First-principles data

NaCu2VSe4 (P-42m)
functional: r²SCAN
remark: without LO-TO splitting
highest zone-center phonon frequency: 360 cm-1

Cd₂HgZnS₄ (R3m)
functional: r²SCAN
hole mass (harmonic mean over directions): 0.337 m_e

Pt₂CuAu (I4/mmm)
functional: r²SCAN
remark: doubtful: two programs disagree under PBEsol
lattice constant c: 7.933 Å

ordered ZnS₀.₃₇₅Se₀.₆₂₅ (R3m)
functional: r²SCAN
lattice constant a: 3.933 Å
lattice constant c: 77.11 Å
density: 4.891 g/cm³
mean distance to the nearest neighbour: 2.387 Å

Mn₅As (Cmmm), on the lattice of Co5As
functional: r²SCAN
remark: doubtful
lowest optical phonon at the zone centre (negative if imaginary): 145.7 cm⁻¹

CaO (F-43m)
functional: HSE
calculated band gap: 4.74 eV
experimental value: CaO (Fm-3m): band gap = 7.0 eV

InYScAl (F-43m)
functional: GGA-PBEsol
remark: without LO-TO splitting
highest zone-center phonon frequency: 233 cm-1

Nb₂RuMo (C2/m)
functional: GGA-PBEsol
volume: 15.8 Å³/atom

Cu₂ZnI₄ (I-42m), +1% uniaxial strain along [100]
functional: GFN1-xTB (tight binding)
calculated smallest direct gap: 2.902 eV
experimental value: Cu2ZnI4 (I-42m): band gap = 3.1 eV (film, optical absorption)

Pd₃Si₂ (R-3m)
functional: r²SCAN
density: 8.707 g/cm³
mean distance to the nearest neighbour: 2.468 Å
lattice constant a: 2.894 Å
lattice constant c: 29.61 Å
mean distance from the Pd site to its 12 nearest neighbours: 2.769 Å

W₂NbB₂ (P4/mbm)
functional: GGA-PBEsol
elastic constant C33: 548.1 GPa
elastic constant C44: 204.7 GPa
Poisson's ratio (Hill average): 0.252
longitudinal speed of sound in a polycrystal: 6.415 km/s
transverse speed of sound in a polycrystal: 3.695 km/s
elastic Debye temperature: 538.2 K

CuSc₄C₂S (P-6m2)
functional: vdW-DF-cx
remark: doubtful: it includes the strain energy of another functional's geometry
formation energy: -0.92 eV/atom

LuPtP (P-6m2), on the lattice of YPtP
functional: mBEEF
density of states within about 0.2 eV of the Fermi level: 0.336 states/eV per atom
mean Fermi velocity: 6.422 10⁵ m/s

HfTiSe4 (P2/m)
functional: r2SCAN+D3(BJ)+SOC
density of states within about 0.2 eV of the Fermi level: 0.118 states/eV per atom

Zr₂AuZn (Pmmm)
functional: PET-OMat-S (machine-learned potential)
shear modulus (Hill average): 38.63 GPa
Young's modulus (Hill average): 103.8 GPa
Poisson's ratio (Hill average): 0.343
longitudinal speed of sound in a polycrystal: 4.101 km/s
transverse speed of sound in a polycrystal: 2.006 km/s
elastic Debye temperature: 250.4 K

barium zincate (Cmcm)
functional: r²SCAN
calculated band gap: 2.81 eV

ZrPdNiSn (F-43m)
functional: r2SCAN+rVV10
volume: 16.6 Å³/atom

BeZnS₂ (P-4m2)
functional: PET-OMat-S (machine-learned potential)
remark: without LO-TO splitting
highest zone-center phonon frequency: 552 cm-1

La₃GaIn₂ (P4/mmm)
functional: HSE
volume: 29.5 Å³/atom

W₃Fe (Fm-3m)
functional: HSE
remark: not the ground state
density of states within about 0.2 eV of the Fermi level: 0.471 states/eV per atom
spin polarisation near the Fermi level: 25.63 %
shear modulus (Hill average): 102.8 GPa
Young's modulus (Hill average): 272.7 GPa
elastic constant C11: 372.4 GPa
elastic constant C12: 207.0 GPa

MgCd2PbSSe3 (Pm), on the lattice of MgCd2HgSSe3
functional: GGA-PBEsol
remark: doubtful
calculated smallest direct gap: 1.624 eV

ScIrSn (F-43m)
functional: GGA-PBEsol
elastic constant C44: 33.24 GPa
Poisson's ratio (Hill average): 0.364
longitudinal speed of sound in a polycrystal: 4.360 km/s
transverse speed of sound in a polycrystal: 2.015 km/s
elastic Debye temperature: 245.4 K

ordered In₀.₇₅Ga₀.₂₅Te (R3m)
functional: TPSS
calculated band gap: 0.30 eV

HfNi₂As₂ (P-3m1)
functional: LDA
volume: 15.2 Å³/atom

RhPd (I4₁/amd)
functional: HSE
density of states within about 0.2 eV of the Fermi level: 1.022 states/eV per atom
mean Fermi velocity: 4.045 10⁵ m/s

WMo₂Cr (F-43m)
functional: sX-LDA
calculated band gap: 0.00 eV

rocksalt cesium fluoride, +0.75% biaxial strain in the (001) plane
functional: r2SCAN+SOC
remark: doubtful
hole mass (harmonic mean over directions): 1.890 m_e

ScInAl₂N₄ (R-3m)
functional: PET-OMAD-S (machine-learned potential)
lowest optical phonon at the zone centre (negative if imaginary): 112.9 cm⁻¹

Pb₄SnSe₃Te₂ (R3m)
functional: HSE
lowest optical phonon at the zone centre (negative if imaginary): -25.12 cm⁻¹

Au2Al2SSe3 (C2)
functional: r²SCAN
transverse speed of sound in a polycrystal: 1.566 km/s
elastic Debye temperature: 181.3 K

Ca₃CdO₄ (Pmmm), -0.5% biaxial strain in the (001) plane
functional: r²SCAN
energy relative to the unstrained cell: 0.528 meV/atom
mean in-plane stress, positive in tension: -1.260 GPa

YFeSi2 (C2/m)
functional: PET-OMat-S (machine-learned potential)
volume: 16.4 Å³/atom